First-principles data

Within DFT-LDA, CsAlAsH [P3m1] is found to have a theoretical Eg^dir of 1.858 eV. C24F16N2 [P2_1/c, No. 14] was studied in r2SCAN+rVV10, where its theoretical Eg^dir equals 1.861 eV. paratellurite (TeO2) was studied in HSE06 hybrid DFT, where its theoretical Eg^dir equals 4.212 eV. Experiment gives it a smallest direct gap of 3.79 eV (alpha-TeO2 (paratellurite), powder, diffuse reflectance spectroscopy). Mo3S4Se2 [Cm] (-1.5% biaxial strain in the (001) plane) was studied in r2SCAN+rVV10, where its theoretical Eg^dir equals 1.397 eV.